According to PET-OMat-S (machine-learned potential), cubic Li$_3$Cd in Fm$\bar{3}$m has a modulus of rigidity (Hill average) of 7.43 GPa, a Hill-averaged Young's modulus of 20.03 GPa, an elastic constant C$_{11}$ of 24.71 GPa, an elastic constant C$_{12}$ of 20.69 GPa, an elastic constant C$_{44}$ of 16.35 GPa and a Hill-averaged Poisson ratio of 0.348.
According to PET-OMAD-S (machine-learned potential), hexagonal La$_2$Sc$_2$Si$_3$ in P$\bar{6}$m2 has a modulus of rigidity (Hill average) of 3.27 GPa, a Hill-averaged Young's modulus of 9.62 GPa, an elastic constant C$_{11}$ of 62.67 GPa, an elastic constant C$_{12}$ of 60.87 GPa, an elastic constant C$_{13}$ of 42.27 GPa and an elastic constant C$_{33}$ of 96.56 GPa.
At the PBEsol level, orthorhombic ordered W$_{0.5}$Mo$_{0.5}$O$_3$ in Pmm2 shows an E$_f$ of -2.10 eV per atom.
According to PBEsol, hexagonal ordered Hf$_{0.5}$Ti$_{0.5}$N in P$\bar{6}$m2 (-3% biaxial strain in the (10-10) plane) has a net magnetization of 0.11 μ_B/atom.
According to PBE+U, orthorhombic Gd$_3$Zn$_2$Si$_3$ in Cmcm has a length of lattice vector a of 4.212 Å, a unit-cell parameter b of 10.81 Å and a cell length c of 14.29 Å.
At the PBEsol level, Fe4GeSi3 in R3 (+2% biaxial strain in the (0001) plane, other dimensions held) (remark: doubtful: the gap is so narrow that the bands may be crossed or inverted) shows a calculated band gap of 0.10 eV.
According to PBEsol, monoclinic Nb$_2$WMoO$_8$ in C2/m has a net magnetization of 0.04 μ_B/atom.
According to PBE, tetragonal WCrO$_6$ in P4/mmm (-3% biaxial strain in the (001) plane) has an E$_{strained}$ − E$_{unstrained}$ of 45.91 meV per atom and a mean in-plane stress (negative in compression) of -20.44 GPa.
According to LDA, hexagonal MoSiC$_2$ in P6$_3$mc (+2% biaxial strain in the (0001) plane) (remark: doubtful: the average over energy may be far from the value at the Fermi level itself, and can even change the other way) has a N(E) within ~0.2 eV of E$_F$ of 0.351 states/eV per atom.
At the PBE+D3(BJ) level, hexagonal ordered AlSe$_{0.5}$S$_{0.5}$ in P$\bar{6}$m2 (-0.75% biaxial strain in the (0001) plane) shows a frequency of the lowest Γ-point optical mode (negative values denote imaginary frequencies) of 23.39 cm^-1, a relative permittivity ε$_r$ (electronic contribution, averaged over directions) of 6.423, a long-wavelength index of refraction (isotropic average) of 2.534 and a signed birefringence (n$_ε$ − n$_ω$) of -0.342.
According to r²SCAN+rVV10, trigonal HfPtSe$_4$ in P$\bar{3}$m1 (remark: doubtful: it includes the strain energy of another functional's geometry) has an E$_f$ of -0.99 eV per atom.
At the PET-MAD-S 1.6 (machine-learned potential) level, Sn3Ge4Te7 in C2/m (-3% biaxial strain in the (010) plane) shows a volume per atom of 28.0 A^3/atom.
At the PBE level, hexagonal YAlO3 in P63/mmc shows a calculated lowest direct bandgap of 3.892 eV.
Measurements on unstrained ZrSiO4 (I41/a) find a volume of 10.09 Å³/atom (diffraction). According to PET-OMAD-S (machine-learned potential), reidite (ZrSiO$_4$) (-2% biaxial strain in the (100) plane) has a volume per atom of 9.5 A^3/atom.
At the PBE+SOC level, Sr3Hg3As2P in P-6 (on the lattice of Ca3Hg3As2P) shows a N(E) within ~0.2 eV of E$_F$ of 0.367 states/eV per atom.
At the PBE level, orthorhombic LiCuInS$_3$ in Imm2 (at 1.5 GPa) shows a volume per atom of 18.7 A^3/atom.
According to PBEsol, monoclinic Mn$_3$WP$_2$As$_2$ in Pm (+3.6% biaxial strain in the (001) plane, other dimensions held) has a N(E) within ~0.2 eV of E$_F$ of 0.502 states/eV per atom, a near-E$_F$ spin polarization of -21.50 %, a largest local magnetic moment (spin contribution) of 2.174 Bohr magnetons, an E$_{strained}$ − E$_{unstrained}$ of 37.39 meV per atom and a mean in-plane stress (negative in compression) of 11.21 GPa.
According to TPSS, Ir7Ni in C2/m has a calculated band gap of 0.00 eV.
At the r2SCAN level, triclinic YLaSiGeO$_7$ in P1 (remark: doubtful) shows a harmonic average of the effective mass of holes over crystal directions of 3.044 mₑ.
In experiments on Ni3S4 (Fd-3m), the volume is 15.10 Å³/atom (diffraction). According to PET-OMat-S (machine-learned potential), polydymite (Ni$_3$S$_4$) has a volume per atom of 15.0 A^3/atom.
At the rVV10 level, SnCd3Se2Te2 in Pm (on the lattice of SnGe3Se2Te2) (remark: without LO-TO splitting) shows a maximum zone-center phonon frequency (no LO-TO splitting) of 142 cm^-1.
According to PBEsol, Hf2SiGe3N8 in Cm has a volume per atom of 10.9 A^3/atom.
At the PBE level, monoclinic PdPt$_3$SiGe$_3$ in Pm (+1.6% biaxial strain in the (010) plane) shows a volume per atom of 16.8 A^3/atom.
At the PBEsol level, rhombohedral SrFe$_2$ZrO$_6$ in R32 shows a calculated band gap of 0.90 eV.